{"compound": "NiCu", "space_group": "C2/m", "system": "+1.2% uniaxial strain along [010]", "method": "LDA", "lattice constant a [Å]": 8.111, "lattice constant b [Å]": 2.483, "lattice constant c [Å]": 4.236, "density [g/cm³]": 9.681, "mean distance to the nearest neighbour [Å]": 2.417, "shortest distance from Ni to its first shell of neighbours [Å]": 2.407}
{"compound": "Cd2Hg3ZnTe6", "space_group": "#156", "system": "ordering with P3m1 symmetry, 40% of pairs unlike", "method": "r2SCAN", "energy relative to the P3m1 order with 20% unlike pairs [meV/atom]": 0.952}
{"compound": "Bi2Te3", "space_group": "#166", "system": "biaxial ε∥ = +1%, (0001) plane", "method": "GFN1-xTB (tight binding)", "energy relative to the unstrained cell [meV/atom]": 0.825, "mean in-plane stress, positive in tension [GPa]": 0.428}
{"compound": "LaRhGa3", "space_group": "I4mm", "method": "PET-OMat-S (machine-learned potential)", "volume [Å³/atom]": 20.2}
{"compound": "zinc blende BP", "space_group": "#216", "method": "PBEsol", "volume [Å³/atom]": 11.8, "lab value": "volume 11.77 Å³/atom (diffraction)"}
{"compound": "BaMgPt6O8", "space_group": "Pm-3", "method": "LDA (VWN)", "remark": "doubtful", "density of states within about 0.4 eV of the Fermi level [states/eV per atom]": 0.248}
{"compound": "Nb3Mo3C4", "space_group": "#99", "system": "(001) plane strained biaxially by +1.6%, remaining dimensions unchanged", "method": "r2SCAN", "density of states within about 0.2 eV of the Fermi level [states/eV per atom]": 0.464, "energy relative to the unstrained cell [meV/atom]": 12.27, "mean in-plane stress, positive in tension [GPa]": 9.777}
{"compound": "TiPtSi", "space_group": "#62", "system": "biaxial ε∥ = -1%, (010) plane", "method": "PET-MAD-S 1.6 (machine-learned potential)", "lowest optical phonon at the zone centre (negative if imaginary) [cm⁻¹]": 70.14}
{"compound": "Ni2ZnC", "space_group": "Fm-3m", "method": "PET-OMat-S (machine-learned potential)", "energy of formation [eV/atom]": 0.85}
{"compound": "Hf4CN3", "space_group": "#65", "system": "biaxial ε∥ = -1%, (001) plane", "method": "PBE", "lattice constant a [Å]": 6.409, "lattice constant b [Å]": 9.058, "lattice constant c [Å]": 3.256, "density [g/cm³]": 13.49, "mean distance to the nearest neighbour [Å]": 2.260, "shortest distance from C to its first shell of neighbours [Å]": 2.247}
{"compound": "SnBiSbTe4", "system": "sheet, +1.5% biaxial strain in its plane", "method": "PBEsol", "energy relative to the unstrained cell [meV/atom]": 3.166, "mean in-plane stress, positive in tension [N/m]": 1.412}
{"compound": "VNbC2", "space_group": "#123", "method": "LDA", "remark": "doubtful: it includes the strain energy of another functional's geometry", "energy relative to the R-3m order [meV/atom]": 42.49}
{"compound": "InTlSe2", "space_group": "#140", "system": "biaxial ε∥ = +0.75%, (001) plane", "method": "PET-OMAD-S (machine-learned potential)", "volume [Å³/atom]": 26.3, "lab value": "unstrained InTlSe2 (I4/mcm): volume 27.77 Å³/atom (diffraction)"}
{"compound": "TaSbS5", "space_group": "I4mm", "method": "optB86b-vdW", "density of states within about 0.2 eV of the Fermi level [states/eV per atom]": 0.436}
{"compound": "BaSrRu2O6", "space_group": "Amm2", "method": "SevenNet-l3i5 (machine-learned potential)", "shear modulus (Hill average) [GPa]": 61.83, "Young's modulus (Hill average) [GPa]": 161.4}
{"compound": "WMoO6", "space_group": "Amm2", "method": "LDA", "remark": "doubtful", "mean electron mass [m_e]": 0.36}